Formula & Functional & Computed smallest direct gap [eV] & measured \\
\hline
gray Se & GW (G0W0@PBE) & 1.878 & smallest direct gap = 1.95 eV (at an unstated temperature) \\